First-principles data

PBEsol gives a La dopant on a Pu site in Fe3PuB2 [P6/mmm] (16.7% La doping) (remark: doubtful) a density of states within about 0.4 eV of the Fermi level of 1.230 states/eV per atom, a spin polarisation near the Fermi level of 60.75 %, a net spin moment of the cell of 12.83 μB and a largest spin moment on one atom of 4.130 μB. vdW-DF3-opt2 predicts that a Si dopant on a Ge site (site 2 of 4) in Mn2Y3Ge7 [Cmmm] (14.3% Si doping) has a density of states within about 0.4 eV of the Fermi level of 0.591 states/eV per atom. In the lab, CoS2 (Pa-3) shows an ordered moment of 0.9 μB (pyrite, for Co, 2 K). r2SCAN gives CoS2 [Pa-3] a density of states within about 0.4 eV of the Fermi level of 0.311 states/eV per atom, a spin polarisation near the Fermi level of 99.97 % and a largest spin moment on one atom of 1.050 μB. TM predicts that Ga2Cu4LaCa2 [C2/m] has a density of states within about 0.4 eV of the Fermi level of 0.587 states/eV per atom.